- PtPdSTe (R3m): vdW-DF-cx N(E) within ~0.2 eV of E_F 0.561 states/eV per atom, average band velocity magnitude at E_F 5.568 10⁵ m/s
- indium gallium aluminum nitride (In2Ga3AlN6) (Pm), -0.75% (001) biaxial strain: PBE d_max from In to its first coordination shell 2.187 Å, lattice strain Δd/d_0 of the (001) planes 0.366 %
- magnesium titanium sulfide (MgTiS3) (Cm): r²SCAN mean first-shell distance ⟨R⟩ for the S site 2.606 Å
- CrRuCoGa intermetallic (P-43m): PBE average volume per atom 12.7 Å^3/atom
- Pt (platinum): revPBE average volume per atom 15.8 Å^3/atom; vs experiment: volume = 15.09 Å³/atom (diffraction)
- molybdenum vanadium selenide (MoVSe4) (Cmmm): PBE density 6.054 g/cm³, mean distance to the closest neighbouring atom 2.476 Å, lattice parameter a 8.620 Å, cell parameter along the b axis 8.738 Å, unit-cell parameter c 3.371 Å, mean Mo-site bond distance (CN = 6) 2.522 Å
- RhCo2 intermetallic (P-6m2), -1% strain applied along the [0001] axis: PBE net magnetization 1.36 μB/atom
- CuFeV2O7 (C2): MACE-MPA-0 (machine-learned potential) lowest zone-center optical phonon frequency (negative if imaginary) -29.60 1/cm
- scandium lanthanum oxide (ScLaO3) (C2/c): LDA (remark: doubtful: it includes the strain energy of another functional's geometry) heat of formation -3.85 eV per atom
- Mg2ScSbO2 (I4/mmm), pressure: 4 GPa: PBEsol N(E) within ~0.2 eV of E_F 0.025 states/eV per atom
- CsCl-type rubidium iodide: PET-MAD-S 1.6+D3(BJ) (machine-learned potential) (remark: without LO-TO splitting) top zone-centre optical mode 69 1/cm; vs experiment: RbI (Fm-3m): highest zone-centre phonon = 76 cm⁻¹ (film, far-infrared transmission)
- gallium aluminum phosphide (GaAlP2) (P3m1): PET-MAD-S 1.6 (machine-learned potential) average volume per atom 20.4 Å^3/atom